* HfAsI (P3m1), -1% biaxial strain in the (0001) plane: PET-OMAD-S+D3(BJ) (machine-learned potential) mean atomic volume 25.1 Å^3/atom
* InGaAsSb (Pmm2), +1.2% uniaxial strain along [100]: PBE mean atomic volume 30.0 Å^3/atom
* ZrNbNi₂ (Pm), -3.6% uniaxial strain along [010]: PET-OMAD-S (machine-learned potential) mean atomic volume 15.0 Å^3/atom
* Mg3Na2P2S (P4/mmm), -1.6% biaxial strain in the (001) plane: SevenNet-0 (machine-learned potential) mean atomic volume 18.9 Å^3/atom
* Hf3ZrC4 (R-3m), -2.25% uniaxial strain along [0001]: PBE mean atomic volume 12.5 Å^3/atom
* bcc molybdenum, +0.75% biaxial strain in the (001) plane: EAM (force field) mean atomic volume 15.8 Å^3/atom; vs expt.: unstrained Mo (Im-3m): volume 15.59 Å³/atom (diffraction)
* Heusler TaRu₂Al (Fm3̄m), at 15 GPa: PET-OMat-S (machine-learned potential) mean atomic volume 14.0 Å^3/atom
* C15 HfZn2 (Fd-3m): PBEsol mean atomic volume 15.8 Å^3/atom; vs expt.: volume 16.34 Å³/atom (diffraction)
* ordered HfSe₁.₅Te₀.₅ (P2₁/m): MACE-MPA-0+D3(BJ) (machine-learned potential) mean atomic volume 25.5 Å^3/atom
* Li₂HOI (Pnma): PBEsol mean atomic volume 18.7 Å^3/atom; vs expt.: volume 19.12 Å³/atom (diffraction)
* TiMo (Cmmm): SevenNet-l3i5 (machine-learned potential) mean atomic volume 16.1 Å^3/atom
* TiSnAs₂S₂ (Imm2): MACE-MPA-0 (machine-learned potential) mean atomic volume 22.6 Å^3/atom